DFT results

Pt4Ni5 (C2/m), spins ferromagnetic | r²SCAN | density of states within about 0.4 eV of the Fermi energy: 1.074 states/eV per atom | spin polarization P close to the Fermi level: -62.27 % | maximum spin magnetic moment on a single atom: 0.904 μ_B
Fe7Ni2 (P-3m1), (0001) in-plane biaxial strain of +3.6% | rVV10 | strain energy per atom: 34.35 meV per atom | average of the two in-plane principal stresses (tension taken as positive): 12.22 GPa
La4SbP2S (P2/m) | HSE | density of states within about 0.2 eV of the Fermi energy: 0.251 states/eV per atom | Voigt–Reuss–Hill shear modulus: 43.87 GPa | VRH Young's modulus: 109.5 GPa | Poisson's ratio νH in the Hill approximation: 0.247 | longitudinal wave velocity of the polycrystalline aggregate: 4.847 km s⁻¹ | polycrystalline transverse sound velocity: 2.808 km s⁻¹
lanthanum titanium trioxide (Imma), with the lattice vectors of LaGaO3 | r²SCAN | elastic-constant Debye temperature TD: 300.7 K
ordered Ge0.8Sn0.2S0.8Te0.2 (R3m) | rev-vdW-DF2 | formation energy: -0.38 eV per atom
WNi4Al (F-43m), on the lattice of WMn4Al | HSE | calculated VBM–CBM gap: 0.00 eV
Ni2Au3CuSn6 (P-31m), +1% biaxial strain in the (0001) plane | r²SCAN | strain energy per atom: 1.782 meV per atom | average of the two in-plane principal stresses (tension taken as positive): 1.590 GPa
In2CS (I-42d), under uniaxial strain of +3% in the [110] direction | GGA-PBEsol | average electron effective mass: 0.06 m_e
MoReS2Te2 (Imm2), (001) in-plane biaxial strain of +1.6% | r²SCAN | average volume per atom: 22.4 Å³ per atom
SrAg2GeS3Se (P2) | HSE | volumetric mass density: 4.839 g/cm3 | average nearest-neighbor distance ⟨dNN⟩: 2.427 Å | lattice constant a: 6.868 Å | unit-cell parameter b: 7.806 Å | lattice parameter c: 7.055 Å | ∠(a, c) of the conventional cell: 90.41 degrees
TiMnAu6 (P4/mmm) | GGA-PBEsol | formation energy: -0.07 eV per atom
Bi2S2Te (I4/mmm) | SCAN+rVV10 | average volume per atom: 27.4 Å³ per atom
Ti3Ga3Al2 (Pmmm) | HSEsol (remark: without LO-TO splitting) | ω_max(Γ): 342 cm^-1
ErNiO2 (R-3m) | MACE-MPA-0 (machine-learned potential) (remark: not the ground state) | Voigt–Reuss–Hill shear modulus: 37.48 GPa | VRH Young's modulus: 100.7 GPa | c11: 154.9 GPa | c12: 66.13 GPa | c13: 69.86 GPa | c33: 273.0 GPa
Rb2FeF5 (P4/mmm), under uniaxial strain of +1.5% in the [001] direction | GGA-PBEsol | magnetization M: 0.00 μB/atom
HfTaGe (P4/nmm) | GGA-PBEsol | R(589 nm): 51.44 % | n at 589 nm: 3.344 | n at 193 nm: 1.942 | optical constant k at λ = 193 nm: 2.314
Ba2SrY3Ag3Sn3 (Imm2), (100) in-plane biaxial strain of -2% | GGA-PBEsol | average volume per atom: 27.6 Å³ per atom
HfTiSSe3 (Pm) | vdW-DF2 (remark: doubtful: it includes the strain energy of another functional's geometry) | formation energy: -1.32 eV per atom
Pt4CoRuCu8 (P2/m) | GGA-PBEsol | formation energy: 0.00 eV per atom
Co3Ag2Cu2 (Cm) | MACE-MPA-0 (machine-learned potential) | average volume per atom: 13.5 Å³ per atom
Co4Pt5 (I4/mmm) | GGA-PBEsol | density of states within about 0.2 eV of the Fermi energy: 0.951 states/eV per atom | spin polarization P close to the Fermi level: -48.96 % | maximum spin magnetic moment on a single atom: 1.943 μ_B
β-tin (I41/amd), under uniaxial strain of -1.2% in the [001] direction | r²SCAN | calculated VBM–CBM gap: 0.00 eV; vs measured: unstrained Sn (I41/amd): band gap 0 eV (a metal, no gap)
InGa6As7 (R3m) | GW (G0W0@r2SCAN) | calculated VBM–CBM gap: 1.13 eV
CsAgCdSe2 (I-4m2) | GGA-PBEsol | B0: 28 GPa
In2Ga3P5 (Cm) | PBEsol+D3 | calculated smallest valence-to-conduction band gap at the same k-point: 1.212 eV; vs measured: Ga0.6In0.4P (alloy, F-43m): optical gap 1.85 eV (continuous film 3-3.5 nm thick on GaP(111), made by In ion implantation and annealing, optical absorption edge extrapolation)
C6H4BCl3N2Te (C2/m) | rVV10 (remark: doubtful) | hole effective mass mh* harmonically averaged over directions: 1.535 m_e
Hg2Cd6S7Se (P3m1) | MN15-L | calculated VBM–CBM gap: 0.87 eV
ordered PbHf0.5Zr0.5F6 (C222) | MGGAC (remark: doubtful) | average electron effective mass: 1.72 m_e
Hf2TaSi2Ge (Cmmm) | r²SCAN | volumetric mass density: 10.77 g/cm3 | average nearest-neighbor distance ⟨dNN⟩: 2.653 Å | lattice constant a: 3.779 Å | unit-cell parameter b: 4.790 Å | lattice parameter c: 11.36 Å | mean Ta-site bond distance (CN = 12): 2.887 Å
ilmenite-type magnesium metastannate | rigid-ion Morse (force field) | average volume per atom: 11.5 Å³ per atom
ZrTi5S8 (Cmmm) | GGA-PBEsol | average volume per atom: 16.5 Å³ per atom
NbWMn4 (P-3m1), (0001)-plane biaxial strain: +3%, cell clamped out of plane | GGA-PBEsol (remark: doubtful: the average over energy may be far from the value at the Fermi level itself, and can even change the other way) | density of states within about 0.4 eV of the Fermi energy: 1.479 states/eV per atom